Computed values

crystal, space group, functional, density of states within about 0.2 eV of the Fermi energy [states/eV per atom], spin polarisation near the Fermi level [%], maximum local spin moment [μ_B], lab value
SnPd2U2, P4/mbm, MS-PBEl, 2.503, 73.48, 2.072, "ordered moment 2 μB (for U, give or take 0.1, at 10 K, by neutron diffraction)"